Crystal, Space group, Functional, Lattice constant a [Å], Lattice constant c [Å], measured
trirutile ZnTa2O6, -, HSE06+D3, 4.712, 9.150, -
V5Ge3 (vanadium germanide), No. 140, r2SCAN0, 9.836, 4.829, "a = 9.566, c = 4.841 Å (polycrystal, powder X-ray diffraction)"